First-principles data

B2 ScAl (Pm-3m)
functional: r²SCAN
electron-phonon resistivity at 300 K: 15 μΩ-cm

ε-ZrH2 (I4/mmm), -1.2% uniaxial strain along [100]
functional: PBEsol
electron-phonon resistivity at 300 K: 14 μΩ-cm

Mg3InC (Pm-3m)
functional: r²SCAN
electron-phonon resistivity at 300 K: 10 μΩ-cm

TiTaGe2 (P4mm)
functional: PBEsol
electron-phonon resistivity at 300 K: 18 μΩ-cm

ZrMo (Pm-3m), on the lattice of TiMo
functional: PBEsol
electron-phonon resistivity at 300 K: 14 μΩ-cm

Rb (Im-3m), at 1.5 GPa
functional: r²SCAN
electron-phonon resistivity at 300 K: 2 μΩ-cm
experimental value: Rb (bcc, Im-3m) at ambient pressure: resistivity 12.5 μΩ cm (293.15 K)

δ′-niobium mononitride, -2% biaxial strain parallel to (0001)
functional: r²SCAN
electron-phonon resistivity at 300 K: 18 μΩ-cm
experimental value: unstrained NbN (phase not stated): resistivity 58 μΩ cm

fcc platinum
functional: r²SCAN
electron-phonon resistivity at 300 K: 11 μΩ-cm
experimental value: resistivity 10.6 μΩ cm (wire)

NiAs-type titanium arsenide
functional: PBEsol
electron-phonon resistivity at 300 K: 39 μΩ-cm

Ni2Ga3 (P-3m1)
functional: PBEsol
electron-phonon resistivity at 300 K: 7 μΩ-cm

cubic NbMo (No. 221)
functional: r²SCAN
electron-phonon resistivity at 300 K: 4 μΩ-cm

cubic molybdenum (Mo) (No. 229)
functional: r²SCAN
electron-phonon resistivity at 300 K: 5 μΩ-cm
experimental value: resistivity 5.2 μΩ cm (bcc, 273 K)

fcc gold
functional: PBEsol
electron-phonon resistivity at 300 K: 2 μΩ-cm
experimental value: resistivity 2.4 μΩ cm (fcc, 293 K)

cubic palladium (Pd) (No. 225), [001] axis strained uniaxially by +1.2%
functional: PBEsol
electron-phonon resistivity at 300 K: 8 μΩ-cm
experimental value: unstrained Pd (Fm-3m): resistivity 11 μΩ cm (bulk value)

fluorite-type lanthanum dihydride
functional: r²SCAN
electron-phonon resistivity at 300 K: 22 μΩ-cm
experimental value: resistivity 30 μΩ cm (295 K)

fcc zirconium
functional: PBEsol
remark: doubtful
electron-phonon resistivity at 300 K: 31 μΩ-cm
experimental value: Zr (α hcp, P63/mmc): resistivity 40 μΩ cm

rock-salt ZrC (Fm-3m)
functional: PBEsol
electron-phonon resistivity at 300 K: 16 μΩ-cm
experimental value: resistivity 42 μΩ cm (298 K)

rock-salt hafnium monocarbide, P = 4 GPa
functional: r²SCAN
electron-phonon resistivity at 300 K: 12 μΩ-cm
experimental value: HfC (rock salt, Fm-3m) at ambient pressure: resistivity 45 μΩ cm

hexagonal WC (P-6m2), at 2.5 GPa
functional: r²SCAN
electron-phonon resistivity at 300 K: 12 μΩ-cm
experimental value: WC (δ-WC, hexagonal, P-6m2) at ambient pressure: resistivity 20 μΩ cm

cubic PtIn2 (No. 225)
functional: PBEsol
electron-phonon resistivity at 300 K: 6 μΩ-cm

W2TaC3 (P-6m2)
functional: PBEsol
electron-phonon resistivity at 300 K: 24 μΩ-cm

tetragonal BaRh2P2 (No. 139)
functional: PBEsol
electron-phonon resistivity at 300 K: 32 μΩ-cm

D022 niobium trialuminide (No. 139)
functional: PBEsol
remark: doubtful
electron-phonon resistivity at 300 K: 21 μΩ-cm

ZrTaC2 (P-6m2)
functional: r²SCAN
electron-phonon resistivity at 300 K: 60 μΩ-cm